Computed values

| Compound | Symmetry | Theory | Remark | Result | lab value |
|---|---|---|---|---|---|
| WMo2S5Se | P3m1, #156 | GFN1-xTB (tight binding) | doubtful: it relaxed to a cell whose proportions differ from the given one's by over 8% | C13 13.13 GPa; C33 81.26 GPa; C44 12.44 GPa; Hill-averaged Poisson ratio 0.259 | - |
| ScRhPt2 | P4/mmm, #123 | GGA-PBEsol | - | C13 166.4 GPa; C33 338.4 GPa; C44 145.4 GPa; Drude ħω_p (rms average over x, y and z) 5.765 eV; Drude plasma frequency for light polarized in the basal plane 5.752 eV; Drude plasma frequency for light polarized along c 5.791 eV | - |
| Rh2ZnGa | P4/mmm, #123 | GGA-PBEsol | - | C13 158.1 GPa; C33 303.6 GPa; C44 111.5 GPa; Hill-averaged Poisson ratio 0.302; aggregate compressional wave velocity V_P 5.605 km s⁻¹; v_t (polycrystal) 2.986 km s⁻¹ | - |
| Co2FeAl | P4/mmm, #123 | HSE06 | - | C13 94.22 GPa; C33 250.3 GPa; C44 154.1 GPa; maximum site-projected spin moment 3.193 μB; Hill-averaged Poisson ratio 0.187; aggregate compressional wave velocity V_P 6.500 km s⁻¹ | CoFe0.5Al0.5 (Pm-3m): ordered moment 2.68 μB (film, 10 nm, for Fe, 300 K, XMCD sum rules) |
| Rb2KAu3Bi2 | R-3m | HSE12s | - | C13 11.25 GPa; C33 36.89 GPa; C44 6.94 GPa; Hill-averaged Poisson ratio 0.348; aggregate compressional wave velocity V_P 1.799 km s⁻¹; v_t (polycrystal) 0.868 km s⁻¹ | - |
| ZrGaCd2 | I4/mmm | GGA-PBEsol | - | C13 66.93 GPa; C33 103.5 GPa; C44 31.09 GPa; Hill-averaged Poisson ratio 0.372 | - |
| LiIrSe2 | P-3m1, #164 | GGA-PBEsol | - | C13 36.99 GPa; C33 67.43 GPa; C44 33.37 GPa; Hill-averaged Poisson ratio 0.248; aggregate compressional wave velocity V_P 3.801 km s⁻¹; v_t (polycrystal) 2.200 km s⁻¹ | - |
| TaRhIr2 | P4/mmm, #123 | r²SCAN | - | C13 235.5 GPa; C33 525.5 GPa; C44 247.9 GPa; Hill-averaged Poisson ratio 0.245; aggregate compressional wave velocity V_P 5.647 km s⁻¹; v_t (polycrystal) 3.283 km s⁻¹ | - |